TiPt9Cu2 (I4/mmm), I4/mmm order with 56% unlike pairs by MACE-MPA-0 (machine-learned potential) → V/N 14.9 Å³/atom
B2 CoGa (Pm-3m) by WC → V/N 11.7 Å³/atom [observed: volume 11.98 Å³/atom (diffraction)]
Na4SnP2 (R-3m) by r²SCAN → V/N 25.9 Å³/atom
Ba4Co4SiGe3 (I4mm), -0.5% (001) biaxial strain by PET-OMAD-S (machine-learned potential) → V/N 26.1 Å³/atom
Nb2TaAu2 (I4/mmm) by r2SCAN+SOC → V/N 17.6 Å³/atom
Be3N2 (P63/mmc), +3% biaxial strain in the (0001) plane by r²SCAN → V/N 7.1 Å³/atom [observed: unstrained Be3N2 (Ia-3): volume 6.75 Å³/atom (diffraction)]
Mn4Pd8MgInBi2 (C2/m) by HSE → V/N 17.1 Å³/atom
Pt2Al3 (P-3m1) by MEAM (force field) → V/N 16.2 Å³/atom
cubic Pb2ScTaO6 (Fm-3m) by GGA-PBEsol → V/N 13.2 Å³/atom
BaAuAlF6 (P312), at a pressure of 1.5 GPa by HSE → V/N 16.2 Å³/atom
SrLa2Se2F4 (I4/mmm) by PBEsol+D3 → V/N 18.5 Å³/atom
CsTaCl6 (F-43m) by GGA-PBEsol → V/N 33.8 Å³/atom
YCuO3 (R-3c) by SevenNet-l3i5 (machine-learned potential) → V/N 11.0 Å³/atom
ScRhSn (Pnma) by GGA-PBEsol → V/N 18.9 Å³/atom
Bi2Se2Te (R3m) by GFN1-xTB (tight binding) → V/N 27.1 Å³/atom [observed: Bi2Se2Te (R-3m): volume 29.43 Å³/atom (diffraction)]
Cu4AgAl5 (P4/mmm), uniaxial strain ∥ [110]: -2.4% by HSEsol (remark: doubtful: it relaxed to a cell whose proportions differ from the given one's by over 8%) → V/N 13.6 Å³/atom